DFT results

GGA-PBE predicts that InB2P3 (R3) has a hole mass (harmonic mean over directions) of 0.342 m_e.

PET-OMAD-S (machine-learned potential) gives an ultrathin sheet of SnPbSeTe (remark: doubtful) a mean in-plane Young's modulus of the sheet of 38.70 N/m.

GGA-PBEsol predicts that In4SbAs3 (No. 215) has a formation energy of -0.16 eV/atom.

GW (G₀W₀@PBE) predicts that InAlN2 (No. 166) has a calculated band gap of 2.58 eV. Experimentally, Al0.5In0.5N (alloy, wurtzite, P63mc) has an optical gap of 2.56 eV (film, sputtered on sapphire, degenerate n-type 10^20-10^21 cm-3, Burstein-Moss shifted).

r²SCAN gives MgZnSe2 (No. 156) a calculated band gap of 2.27 eV.

GGA-PBE gives TiMo2C3 (No. 187) ((0001) biaxial strain, ε = +1.5%) a lattice constant a of 2.988 Å, a lattice constant c of 16.68 Å, a density of 7.103 g/cm³, a mean distance to the nearest neighbour of 2.191 Å, a shortest distance from Mo to its first shell of neighbours of 2.167 Å and a longest distance from Mo to its first shell of neighbours of 2.238 Å.

GGA-PBE predicts that In4Al4P4Sb3As (No. 160) ((0001) biaxial strain, ε = +0.5%) has an energy relative to the unstrained cell of 0.521 meV/atom and a mean in-plane stress, positive in tension of 0.604 GPa.

SevenNet-l3i5 (machine-learned potential) gives MoReC2Te2 (No. 10) (remark: doubtful: it relaxed to a cell whose proportions differ from the given one's by over 8%) a shear modulus (Hill average) of 43.43 GPa and a Young's modulus (Hill average) of 119.2 GPa.

HSE06+D3(BJ) predicts that Mg2AsI (No. 160) has a calculated band gap of 1.52 eV.

LAK gives NaIO2F2 (No. 63) (remark: doubtful: it includes the strain energy of another functional's geometry) a formation energy of -1.66 eV/atom. Experimentally, it has a formation enthalpy of -848.7 kJ/mol, or -1.466 eV/atom (298 K, solution calorimetry).

GGA-PBE predicts that ZrNbCN (R3m) has a density of states within about 0.2 eV of the Fermi level of 0.326 states/eV per atom and a mean Fermi velocity of 6.793 10⁵ m/s.

PET-OMat-S (machine-learned potential) predicts that MgCo4S6 (R-3) (remark: without LO-TO splitting) has a highest zone-center phonon of 421 cm-1.

r2SCAN+rVV10 gives MnNiAl (No. 194) a magnetic moment of 1.28 μB/atom.

PET-OMat-S (machine-learned potential) gives GaAlN2 (No. 156) ((0001) biaxial strain, ε = -0.5%) an energy relative to the unstrained cell of 0.751 meV/atom and a mean in-plane stress, positive in tension of -2.175 GPa.

r²SCAN predicts that ScAlO3 (scandium aluminate) (No. 155) has a calculated band gap of 4.98 eV.

MACE-MPA-0 (machine-learned potential) gives Fe2Co2PdNi (No. 123) a volume of 12.2 Å³/atom.

AM05 gives CoPtB (Ima2) a density of states within about 0.2 eV of the Fermi level of 0.873 states/eV per atom, a spin polarisation near the Fermi level of -36.39 % and a largest spin moment on one atom of 0.568 μB.

revPBE gives Lu2YAlO6 (No. 87) (lattice fixed to that of Lu2ScAlO6) an electron effective mass of 1.01 m_e.

r²SCAN gives Au6In4SnBi (C2/m) (remark: doubtful: it includes the strain energy of another functional's geometry) a formation energy of -0.06 eV/atom.

PBE+D3(BJ) gives KInSn (F-43m) (remark: doubtful) a density of states within about 0.2 eV of the Fermi level of 0.064 states/eV per atom.

PW91 gives Au2In (No. 194) (remark: doubtful: it includes the strain energy of another functional's geometry) a formation energy of -0.07 eV/atom.

GGA-PBE predicts that SnSi4C5 (No. 160) ((0001) biaxial strain, ε = +0.5%) has a volume of 11.7 Å³/atom.

GGA-PBE gives Mg2CdZnO4 (P4/mmm) (-1.5% biaxial strain in the (100) plane) a lowest optical phonon at the zone centre (negative if imaginary) of 60.74 cm⁻¹.

GGA-PBEsol gives MgHgS2 (No. 160) an elastic Debye temperature of 211.5 K.

SCAN gives TiTaCu2 (Pmm2) a density of states within about 0.2 eV of the Fermi level of 0.686 states/eV per atom and a mean Fermi velocity of 3.602 10⁵ m/s.

optB88-vdW predicts that W3MoSe6Te2 (Pmm2) (+3.6% shear strain between [010] and [001]) has a calculated band gap of 0.75 eV.

GW (G₀W₀@PBE) predicts that anatase-type zirconium oxide has a calculated smallest direct gap of 5.852 eV. In experiments on ZrO2 (monoclinic, P21/c), the smallest direct gap is 5.3 eV (electron energy loss spectroscopy).

Tersoff (force field) predicts that GeSi9 (No. 160) ((0001) biaxial strain, ε = -3%) has a volume of 19.4 Å³/atom.

DFT-LDA gives YNbO4 (yttrium niobate) (No. 65) (P = 3 GPa) a volume of 12.6 Å³/atom. When YNbO4 (C2/c) at ambient pressure is measured, the volume is 12.22 Å³/atom (diffraction).

GGA-PBEsol predicts that cubic GeTe (Fm-3m) (+3% biaxial strain in the (001) plane, other dimensions held) (remark: doubtful) has an energy relative to the unstrained cell of 21.89 meV/atom.

GGA-PBEsol gives InGa2AlS6 (Cm) a density of 3.982 g/cm³, a mean distance to the nearest neighbour of 2.359 Å, a lattice constant a of 15.28 Å, a lattice constant b of 3.683 Å, a lattice constant c of 7.168 Å and a β of the conventional cell of 101.7 °.

AM05 gives TiCu (No. 156) a density of states within about 0.2 eV of the Fermi level of 0.937 states/eV per atom.